At the BLYP level, orthorhombic Ti3Ga5 [Pmmm] shows an enthalpy of formation of -0.29 eV atom⁻¹. According to r²SCAN, rhombohedral Be5STe4 [R3m] ((10-10) in-plane biaxial strain of +2%) has an energy difference ΔE with respect to the unstrained lattice of 7.174 meV/atom and a half-trace of the in-plane stress tensor (compression negative) of 2.657 GPa. According to GGA-PBEsol, monoclinic Cu2Ga4As2SeS3 [C2] has a bulk elastic modulus of 77 GPa. According to r²SCAN, VRh2Sn [I4/mmm] has a lattice parameter a of 4.110 angstrom, a unit-cell edge length c of 7.193 angstrom, a density of 10.26 g/cm3, a ⟨d_NN⟩ of 2.731 angstrom and a mean V–neighbor distance (12 nearest neighbors) of 2.789 angstrom. In the lab, it shows a = 4.062, c = 7.291 Å (tetragonally distorted Heusler). At the r²SCAN level, tetragonal VPt [P4/mmm] shows a density of 14.56 g/cm3, a ⟨d_NN⟩ of 2.686 angstrom, a lattice parameter a of 2.686 angstrom, a unit-cell edge length c of 3.890 angstrom and a shortest interatomic distance involving Pt of 2.686 angstrom. In the lab, it shows a = 2.694, c = 3.88 Å (diffraction). According to GGA-PBEsol, HfO2 [P42/nmc] (-1% uniaxial strain along [110]) has a direction-averaged n(0) of 2.276. Measurements on unstrained HfO2 (phase not stated) find a refractive index of 1.95 (infrared). At the GGA-PBEsol level, rhombohedral Pb2AsI [R3m] (remark: without LO-TO splitting) shows a highest optical phonon frequency at Γ of 144 1/cm. At the GGA-PBEsol level, orthorhombic Pt4CuAgGa2 [Cmmm] shows a theoretical bandgap of 0.00 eV. At the GGA-PBEsol level, tetragonal lanthanum chromate(V) [I41/a] shows an enthalpy of formation of -2.65 eV atom⁻¹. According to PBEsol0, rhombohedral nickel carbodiimide [R-3m] ((0001) in-plane biaxial strain of -4.5%) has a highest zone-center phonon frequency of the computed cell of 2298 1/cm, a maximum local spin moment of 1.592 Bohr magnetons, an energy difference ΔE with respect to the unstrained lattice of 28.85 meV/atom and a half-trace of the in-plane stress tensor (compression negative) of -11.33 GPa. At the DFT-LDA level, rhombohedral KAg2YCl6 [R-3] (remark: doubtful) shows a reciprocal of the direction-averaged inverse hole effective mass of 3.426 m_0. At the r²SCAN level, ZnSnO3 [Amm2] (remark: without LO-TO splitting) shows a highest optical phonon frequency at Γ of 747 1/cm.